Calculated properties

Q: What does DFT-r2SCAN give for selenium monosulfide (space group R-3, rhombohedral)?
A: The cell volume per atom is 29.1 Å³ per atom.

Task: estimate the r2SCAN+rVV10 result for CsSr4N8 (space group Fmmm, orthorhombic).
Answer: cell volume per atom 18.8 Å³ per atom

Q: What does DFT-HSE06 give for BiSbF7 (space group P1, triclinic)?
A: The cell volume per atom is 18.3 Å³ per atom.

Task: estimate the r2SCAN+rVV10 result for ordered Ga0.5Al0.5Te (space group Cmc2_1, orthorhombic).
Answer: cell volume per atom 31.1 Å³ per atom

Task: estimate the DFT-r2SCAN result for GdGa18B5N24 (space group P1, triclinic).
Answer: cell volume per atom 10.4 Å³ per atom

Task: estimate the DFT-r2SCAN result for Rb2CdO2 (space group P2_1/c, monoclinic).
Answer: cell volume per atom 21.2 Å³ per atom

Q: What does DFT-r2SCAN give for Si3As2O9 (space group I-43m, cubic)?
A: The cell volume per atom is 12.9 Å³ per atom.

Q: What does DFT-r2SCAN give for MoBe31C16 (space group I-43m, cubic)?
A: The cell volume per atom is 7.1 Å³ per atom.

Q: What does r2SCANh give for Cs3GaSe3 (space group C2/m)?
A: The cell volume per atom is 39.6 Å³ per atom.

Q: What does DFT-r2SCAN give for CaNi2O2 (space group P-3m1)?
A: The cell volume per atom is 11.6 Å³ per atom.

In the lab, BaGe2 (I41/amd) shows a volume of 27.76 Å³/atom (diffraction).
Task: estimate the DFT-r2SCAN result for ThSi2-type BaGe2 (space group I41/amd).
Answer: cell volume per atom 28.2 Å³ per atom

Task: estimate the DFT-r2SCAN result for LaRh2Si (space group Cmcm, orthorhombic).
Answer: cell volume per atom 18.8 Å³ per atom

In the lab, CuScO2 (R-3m) shows a volume of 12.75 Å³/atom (diffraction).
Task: estimate the DFT-HSE06 result for rhombohedral copper scandium oxide.
Answer: cell volume per atom 12.8 Å³ per atom

Task: estimate the DFT-r2SCAN result for Ti4ON (space group P-3m1, trigonal).
Answer: cell volume per atom 12.2 Å³ per atom

Task: estimate the DFT-r2SCAN result for Li2Cu2SiTe3Se (space group Pmn2_1, orthorhombic).
Answer: cell volume per atom 23.2 Å³ per atom

Task: estimate the r2SCAN+rVV10 result for PtPbBi (space group F-43m).
Answer: cell volume per atom 25.6 Å³ per atom

Task: estimate the DFT-r2SCAN result for La2AlP3 (space group Pnma, orthorhombic).
Answer: cell volume per atom 23.6 Å³ per atom

Task: estimate the DFT-PBEsol result for NbSbO5 (space group P2_1/c, monoclinic).
Answer: cell volume per atom 11.9 Å³ per atom

Q: What does DFT-r2SCAN give for KThAsSe (space group R3m, rhombohedral)?
A: The cell volume per atom is 31.8 Å³ per atom.

Task: estimate the rev-vdW-DF2 result for Y3C4I2 (space group Cmc2_1, orthorhombic).
Answer: cell volume per atom 20.6 Å³ per atom

Task: estimate the DFT-r2SCAN result for RbTa8B2Te8 (space group Pmn21).
Answer: cell volume per atom 28.3 Å³ per atom

Measurements on C (Fd-3m) find a volume of 5.67 Å³/atom (293 K, diffraction).
Q: What does DFT-r2SCAN give for C (space group Fd-3m)?
A: The cell volume per atom is 5.6 Å³ per atom.

Task: estimate the DFT-r2SCAN result for Ba3MgSn3 (space group Pmmn, orthorhombic).
Answer: cell volume per atom 37.2 Å³ per atom

Q: What does DFT-r2SCAN give for YZr4N4 (space group I4/m, tetragonal)?
A: The cell volume per atom is 14.0 Å³ per atom.